Simulation summary

Within DFT (r2SCAN), anti-ReO3-type sodium nitride is found to have a calculated VBM–CBM gap of 0.0 eV. monoclinic RhAu5 [C2/m, monoclinic] was studied in DFT (r2SCAN), where its calculated VBM–CBM gap equals 0.0 eV. Within DD-RSH-CAM, tetragonal lithium aluminum selenide [I-42d, tetragonal] (-2.4% strain along [100], no Poisson relaxation) is found to have a calculated VBM–CBM gap of 4.5 eV. As measured, unstrained LiAlSe2 (Pna21) has a band gap of 3.6 eV (powder, optical band gap). monoclinic SeBr3 [Cm, monoclinic] (at p = 3 GPa) was studied in HSE06+D3, where its calculated VBM–CBM gap equals 2.3 eV. Within SG4, AuTaF6 [P42/mcm] is found to have a calculated VBM–CBM gap of 1.7 eV. Within hybrid DFT (HSE06), Hf2TiO5 [Cmc21] (at 8 GPa) (remark: doubtful) is found to have a calculated VBM–CBM gap of 1.5 eV. triclinic In3B3P2Sb3As [P1, triclinic] was studied in DFT (PBEsol), where its calculated VBM–CBM gap equals 0.0 eV. Within DFT (PBEsol), K2TeAt6 [I4/m] is found to have a calculated VBM–CBM gap of 1.1 eV. Within DFT (r2SCAN), Ti3Pt2NiSi3 [Cm] is found to have a calculated VBM–CBM gap of 1.1 eV. Within TM, orthorhombic Ce3Pt4Ge2Si2 [Immm, orthorhombic] (at p = 6 GPa) is found to have a calculated VBM–CBM gap of 0.0 eV. Pt2Si [P-62m] was studied in hybrid DFT (HSE06), where its calculated VBM–CBM gap equals 0.0 eV. tetragonal PbGeAs2 [I-42d, tetragonal] (in the CdGeAs2 lattice) was studied in hybrid DFT (HSE06), where its calculated VBM–CBM gap equals 0.0 eV. Within hybrid DFT (HSE06), tetragonal Ti8Ru3Pd [P4/mmm, tetragonal] is found to have a calculated VBM–CBM gap of 0.0 eV. Within DFT (r2SCAN), orthorhombic LaNiSnSi [Cmcm, orthorhombic] is found to have a calculated VBM–CBM gap of 0.0 eV. Within TM, hexagonal zinc sulfide [P63mc, hexagonal] (at p = 10 GPa) is found to have a calculated VBM–CBM gap of 2.7 eV. Measurements on ZnS (phase not stated) at ambient pressure find a band gap of 3.8 eV (direct). Within hybrid DFT (HSE06), tetragonal MoCoSi [P4/nmm, tetragonal] is found to have a calculated VBM–CBM gap of 0.0 eV.